Calculated properties

compound	space group	case	theory	remark	result	observed
Ga3AlNAs3	Pmm2	-	GGA-PBEsol	-	formation energy from the elements -0.32 eV/atom	-
monoclinic TiSnS3Se	No. 6	at 2 GPa	DFT-LDA	-	density of states within about 0.2 eV of the Fermi energy 0.278 states/eV per atom	-
orthorhombic Ca4Bi6O13	No. 38	at 10 GPa	MACE-MPA-0+D3(BJ) (machine-learned potential)	-	mean atomic volume 14.5 A^3/atom	-
trigonal Pd2In3	No. 164	-	MACE-MPA-0 (machine-learned potential)	-	formation energy from the elements -0.48 eV/atom	formation enthalpy -285 kJ/mol (300 K, high-temperature direct drop calorimetry)
rhombohedral ordered In0.75Ga0.25Se0.5S0.5	No. 160	-	HSE06+D3(BJ)	-	me* 0.15 m_e	-
tetragonal Li2TlGaTe4	No. 82	-	r2SCAN+D3(BJ)	-	mean atomic volume 31.4 A^3/atom	-
Pd2NiSn	P4/mmm	-	WC	-	density of states within about 0.2 eV of the Fermi energy 0.462 states/eV per atom; mean Fermi velocity ⟨vF⟩ 1.774 10⁵ m/s	-
Ga2InN2Sb	Cm	-	PET-OMat-S (machine-learned potential)	-	softest optical mode frequency at q = 0 (negative if unstable) 78.17 cm⁻¹	-
rhombohedral Sn4PbSeTe4	No. 160	-	HSE12	-	calculated min. direct gap 0.648 eV	-
orthorhombic H5NF2	No. 44	-	PET-MAD-S 1.6+D3(BJ) (machine-learned potential)	-	formation energy from the elements -1.14 eV/atom	H5NF2 (solid, Pmna): formation enthalpy -191.9 kcal/mol (single crystal, 298 K)
TiSiO4	F-43m	-1.5% biaxial strain in the (001) plane	GGA-PBEsol	without LO-TO splitting	highest phonon wavenumber at q = 0 (without LO–TO splitting) 1082 cm⁻¹	-
tetragonal VCu	No. 123	-	HSE	-	formation energy from the elements 0.20 eV/atom	-
tetragonal KCuH2	No. 122	-	HSE12+SOC	-	calculated min. direct gap 4.375 eV; hole effective mass mh* harmonically averaged over directions 0.674 m_e	-
orthorhombic LaNdIn2O2	No. 74	-	r²SCAN	-	mean atomic volume 23.3 A^3/atom	-
trigonal ordered In0.25Ga0.625Al0.125P	No. 156	-	revTPSS	doubtful: it includes the strain energy of another functional's geometry	formation energy from the elements -0.31 eV/atom	-
tetragonal KInS2	No. 119	-	PET-OMAD-S (machine-learned potential)	-	shear modulus (VRH average) 14.95 GPa; aggregate Young's modulus Y (VRH) 38.91 GPa; stiffness matrix element C11 80.58 GPa; stiffness matrix element C12 5.41 GPa; stiffness matrix element C13 16.28 GPa; stiffness matrix element C33 57.59 GPa	-
monoclinic ordered Hf0.25Zr0.25Ti0.5NiGe	No. 6	-	HSE	-	calculated band-gap energy 0.80 eV	-
rhombohedral ordered GaP0.4As0.4Sb0.2	No. 160	+0.5% biaxial strain in the (10-10) plane	r²SCAN	-	lattice parameter a 4.008 Å; c-axis lattice parameter 49.48 Å; theoretical density 4.917 g/cc; average nearest-neighbor distance 2.424 Å; shortest Ga–X distance (X in the first shell) 2.358 Å; longest Ga bond length in the first coordination shell 2.653 Å	-
Nb6VAl	Pm-3	-	r²SCAN	-	ρ(300 K) 84.4 micro-ohm cm	-
wurtzite CdS	No. 186	-1.5% uniaxial strain along [1-100]	DFT-LDA	-	E(ε) − E(0) 0.832 meV/atom; uniaxial stress (+ tensile, − compressive) -0.726 GPa	-
trigonal HfTi2SiC4	No. 156	-	GGA-PBEsol	-	bulk modulus B0 172 GPa	-
MgO	P42/mnm	-	r²SCAN	-	calculated band-gap energy 4.17 eV	MgO (magnesia, Fm-3m): band gap 7.8 eV
trigonal In2Se	No. 164	-	HSE	doubtful: it includes the strain energy of another functional's geometry	formation energy from the elements -0.33 eV/atom	-
monoclinic In3TeS2	No. 12	-	PET-OMAD-S+D3(BJ) (machine-learned potential)	-	shear modulus (VRH average) 12.84 GPa; aggregate Young's modulus Y (VRH) 33.86 GPa; frequency of the highest optical mode at Γ in the computed cell 297.4 cm⁻¹; mixing energy relative to InTe and InS in the R-3m structure 13.09 meV/atom; Poisson's ratio (Voigt–Reuss–Hill average) 0.318	-